{"formula": "VRh", "sg": "P4/mmm, No. 123", "case": "at 12 gigapascals", "measured": "VRh (P4/mmm) at ambient pressure: volume 13.58 Å³/atom (diffraction)", "xc": "rMS-RPBEl", "V/N [Å3/atom]": 13}
{"formula": "Pt4S5Te3", "sg": "Pm", "case": "+1.5% shear strain between [100] and [010]", "xc": "HSE06+D3(BJ)", "computed bandgap [eV]": 0.0}